First-principles data

Q: What does r2SCAN+rVV10 give for Ga5Te6Cl3 (space group Pm)?
A: The volume is 35.2 Å³ per atom.

Q: What does r2SCAN's harmonic phonons give for tetragonal AlGaIn2P4 (space group #121)?
A: The zero-point shift of the gap at a fixed lattice, with r2SCAN's phonons is -65 meV and the shift of the gap at 300 K at a fixed lattice, with r2SCAN's phonons is -138 meV.

Task: estimate the r2SCAN result for tetragonal Nb10Ba4O25 (space group #82).
Answer: volume 13.0 Å³ per atom

Task: estimate the a calculation of effective masses (r2SCAN on HSE06+D3's structure, without spin-orbit coupling) result for HfPI (space group Pmmn).
Answer: mean hole mass 0.22 mₑ, density-of-states mass of the electrons 1.35 mₑ, electron mass in the lightest direction 0.39 mₑ, electron mass in the heaviest direction 2.33 mₑ, electrons' distance to the next band at their edge 0.07 eV and density-of-states mass of the holes 0.24 mₑ

Task: estimate the r2SCAN+rVV10, from the Fermi surface result for rhombohedral Al6Li5H4 (space group #166).
Answer: mean plasma frequency 5.68 eV

Q: What does rev-vdW-DF2 give for tetragonal Bi4Sr2BaI2 (space group #139)?
A: The formation energy is -1.02 eV per atom.

Q: What does a calculation of effective masses (r2SCAN on HSE06's structure, without spin-orbit coupling) give for hexagonal BaNaP (space group #189)?
A: The mean hole mass is 0.45 mₑ, the density-of-states mass of the electrons is 0.47 mₑ, the electron mass in the lightest direction is 0.24 mₑ, the electron mass in the heaviest direction is 0.75 mₑ, the electrons' distance to the next band at their edge is 0.46 eV and the density-of-states mass of the holes is 0.56 mₑ.

Q: What does PBEsol, from the optical spectrum give for tetragonal Al2Ag (space group #139) (wavelength: 633, thickness: 10)?
A: The plasma energy of the free electrons is 9.83 eV.

Q: What does r2SCAN+rVV10 give for NaGaSeS (space group Ima2)?
A: The magnetic moment is 0.00 μB per atom.

Q: What does r2SCAN linear response give for α-MnSe (space group Fm-3m) (transition: Néel)?
A: The Curie-Weiss temperature by linear response is -367 K, the magnon bandwidth by linear response is 23 meV and the magnon speed by linear response is 12.6 km/s.
When it is measured, the Curie-Weiss temperature is -373 K (α, B1).

Task: estimate the r2SCAN result for orthorhombic AlZn4Ca (space group #65).
Answer: formation energy -0.27 eV per atom

Q: What does time-dependent LDA give for trigonal Sr2Na2N (space group #164)?
A: The main peak of electron energy loss by TDDFT is 6 eV.

Q: What does r2SCAN+rVV10 give for rhombohedral Al2CaTe4 (space group #166)?
A: The density is 4.37 g/cm³, the energy above competing phases is 73 meV/atom and the cohesive energy is 3.67 eV/atom.

Q: What does r2SCAN+rVV10 give for trigonal Hg2CuSbF6 (space group #162)?
A: The density is 7.97 g/cm³, the energy above competing phases is 78 meV/atom, the cohesive energy is 3.14 eV/atom and the states at Fermi level is 0.08 per eV per atom.

Q: What does r2SCAN+D4 give for (NF3)(BrF5) (space group Cm)?
A: The volume is 14.4 Å³ per atom.

Task: estimate the r2SCAN+rVV10 result for YAlSi (space group P-6m2).
Answer: formation energy -0.67 eV per atom

Q: What does r2SCAN, at 300 K with vibrations give for tetragonal NiYC (space group #131)?
A: The volume at 300 K with vibrations by r2SCAN is 15.23 Å³ per atom.

Task: estimate the r2SCAN result for Ta6NbAl (space group R-3m).
Answer: Fermi velocity 4.33 10⁵ m/s

Q: What does G0W0@r2SCAN give for orthorhombic Nb2SeSI2 (space group #44)?
A: The least direct gap by G0W0 from r2SCAN is 0.88 eV and the excess of the least direct gap over the band gap by G0W0 from r2SCAN is 0.00 eV.

Task: estimate the r2SCAN result for IrSbTe (space group P213).
Answer: density-of-states mass of the electrons 0.89 mₑ, electron mass in the lightest direction in r2SCAN 0.93 mₑ, electron mass in the heaviest direction in r2SCAN 0.93 mₑ, electrons' distance to the next band at their edge 0.38 eV, density-of-states mass of the holes 1.87 mₑ and hole mass in the lightest direction 0.33 mₑ

Q: What does r2SCAN give for rhombohedral PbTeO3 (space group #160)?
A: The formation energy is -1.15 eV per atom.

Q: What does r2SCAN give for monoclinic InBiLi2S4 (space group #15) (remark: without LO-TO splitting)?
A: The highest zone-center phonon is 327 cm⁻¹.

Task: estimate the r2SCAN+D4 result for Ti3Ta2S7 (space group P3m1) (wavelength: 633, thickness: 10).
Answer: least plasma energy over polarisations 0.16 eV, reflectance at 633 nm 35 %, plasmonic quality −ε1/ε2 at 633 nm 0.00, lightness L* 65, redness a* 4 and yellowness b* -5

Q: What does PET-OMat, on slabs that it relaxed and DFT didn't give for rhombohedral AlCu2Ba (space group #166)?
A: The mean surface energy of the equilibrium shape, from slabs that a learned potential alone relaxed is 0.66 J/m², the share of the equilibrium shape on its main form of face, from slabs that a learned potential alone relaxed is 29 %, the flatness of the equilibrium shape, from slabs that a learned potential alone relaxed is 1.45, the elongation of the equilibrium shape, from slabs that a learned potential alone relaxed is 1 and the sphericity of the equilibrium shape, from slabs that a learned potential alone relaxed is 0.93.

Task: estimate the r2SCAN result for hexagonal CuSr2AsF2 (space group #194).
Answer: volume 19.4 Å³ per atom

Task: estimate the r2SCAN result for tetragonal AlRb2F5 (space group #123).
Answer: volume 18.0 Å³ per atom

Q: What does HSE06 give for Br3F (space group Cm)?
A: The theoretical least direct gap is 3.03 eV.

Task: estimate the r2SCAN result for scheelite-type TcAgO4.
Answer: volume 13.5 Å³ per atom
As measured, it has a volume of 13.84 Å³/atom (100 K, diffraction).

Task: estimate the r2SCAN+rVV10 result for Li3Al2 (space group R-3m).
Answer: density 1.54 g/cm³, energy above competing phases -8 meV/atom, cohesive energy 2.66 eV/atom and states at Fermi level 0.19 per eV per atom

Task: estimate the r2SCAN result for cubic Al2CuNi (space group #225).
Answer: formation energy -0.47 eV per atom

Task: estimate the r2SCAN+D4 result for LiSi2As3 (space group Cc).
Answer: theoretical band gap 0.91 eV

Q: What does Boltzmann equation in PET-OMat (on a structure that the potential relaxed and DFT didn't) give for tetragonal Os2Fe4Ti3Si3 (space group #139) (temperature: 300)?
A: The free path beyond which half of the heat is carried at 300 K by the Boltzmann equation in a learned potential is 25.0 nm.